{"formula": "Al1 Sb1 Se3", "sg": "P3m1", "case": "neutral native Al interstitial, vs. pure elements, 35 atoms/cell", "xc": "PBE+D3(BJ)", "formation energy [eV]": 0.2}
{"formula": "GeO2", "case": "(001) film, about 7 Å thick", "xc": "DFT (PBE)", "lattice constant a [Å]": 6.344, "lattice constant b [Å]": 6.344, "mean distance to the nearest neighbour [Å]": 1.851, "height between the outermost atoms [Å]": 6.189}
{"formula": "ordered Ta₀.₅Nb₀.₅N", "sg": "P-6m2", "case": "neutral vacancy on the Ta sublattice, vs. pure elements, 36 atoms/cell", "xc": "DFT (PBEsol)", "formation energy [eV]": 1.7}
{"formula": "As1 Mg3 P1", "sg": "Pmm2", "case": "neutral vacancy on the As sublattice, 30-atom simulation cell", "xc": "DFT (PBEsol)", "mean outward shift of the defect site's first shell of neighbours [Å]": -0.028, "largest shift of a host atom [Å]": 0.114}
{"formula": "ordered Si₀.₅Ge₀.₅", "sg": "Cm", "case": "substitutional As impurity at the Ge site (next to 3 Ge and 1 Si), 16.7% As doping, in-plane biaxial strain of -1%, (10-10) orientation (pseudocubic {211})", "xc": "DFT (PBEsol)", "lattice constant a [Å]": 6.879, "lattice constant b [Å]": 3.892, "lattice constant c [Å]": 9.521, "mean distance from the doped site to its 4 nearest neighbours [Å]": 2.436, "change in volume per atom [%]": 0.813}
{"formula": "Cu1 O2 Sn1", "sg": "P4mm", "case": "freestanding sheet, 2-layer slab", "xc": "PBE+D3", "theoretical band gap [eV]": 0.0}
{"formula": "fcc palladium(111) slab", "case": "9.0-Å-thick slab", "lab value": "work function 5.55 eV ((111) face)", "xc": "DFT (PBE)", "work function [eV]": 5.2}
{"formula": "CrB-type nickel monoboride", "case": "neutral vacancy on the B sublattice, 24-atom simulation cell", "xc": "DFT (PBEsol)", "largest shift of a host atom [Å]": 0.090}
{"formula": "Ge1 Pt2 Si1 Ti2", "sg": "R3m", "xc": "r2SCAN+rVV10+SOC", "hole mass (harmonic mean over directions) [m_e]": 0.654}
{"formula": "Si2 Sn1(010) slab", "sg": "Imm2", "case": "12.4 Å thick hydrogen-passivated film", "xc": "HSE06@PBE", "ionization energy [eV]": 4.8}
{"formula": "α-quartz SiO2", "sg": "P3221", "case": "(0001) surface, 5.5 Å film", "lab value": "SiO2 (amorphous): electron affinity 0.9 eV (300 K, approximate)", "xc": "DFT (PBEsol)", "electron affinity [eV]": 4.7}
{"formula": "NiAs-type NiBi", "sg": "P63/mmc", "case": "(11-20) surface, 6.2 Å film", "xc": "DFT (PBEsol)", "work function [eV]": 4.4}